Calculated properties

Crystal; Space group; measured; Theory; Cell volume per atom [Å³ per atom]
Rb2TlInTe4; I-4; -; r2SCAN+rVV10; 41
cubic lanthanum nickel silicide (LaNi3Si3); Pm-3n, #223; -; r2SCAN; 17
cubic Li3Hg intermetallic; I-43m, #217; Li3Hg (Fm-3m): volume = 17.65 Å³/atom (diffraction); r2SCAN; 18
tetragonal Mn2Sb; P4/nmm, #129; volume = 18.17 Å³/atom (diffraction); r2SCAN+rVV10; 18
orthorhombic C3S2Cl4; Cmme, #67; -; r2SCAN+D4; 21
cubic Sc8Ru3Ir2 intermetallic; Pm-3m, #221; -; PBE; 20
NaAgF2; P63/mmc; -; r2SCAN+U; 15
RbBePO4; Pna21; -; PBE0; 13
NaLi5B2N4; Cmmm; -; r2SCAN; 10
cubic LuAl intermetallic; Pm-3m, #221; -; r2SCAN; 21
V2Pt; P-62m; -; PBE; 14
tetragonal erbium mercury antimonide (Er2HgSb2); P4/nmm, #129; -; r2SCAN; 28
orthorhombic potassium sodium magnesium telluride (KNaMgTe2); Pbcm, #57; -; PBE; 35
orthorhombic KBe4As2Se2; Amm2, #38; -; rev-vdW-DF2; 21
Gd3NiRh2Sn3; P-62m; -; r2SCAN; 21
Y(OH)Se; P63mc; -; r2SCAN+D4; 16
tetragonal KIF; I4/mmm, #139; -; r2SCAN+rVV10; 27
Sr2MnFeO6; Fm-3m; -; r2SCAN+U; 11
hexagonal Th7Ru3 intermetallic; P6_3mc, #186; -; LDA; 25
CaTaF7; Imm2; -; HSE06; 16
orthorhombic LaSeBr; Pnma, #62; -; PBE; 28
YSc2UO6; Pmc21; -; r2SCAN+U; 13
hexagonal potassium niobium selenide (KNbSe2); P6_3/mmc, #194; volume = 22.34 Å³/atom (diffraction); r2SCAN; 23
Mn3Fe3Si2; Im-3m; -; PBE; 11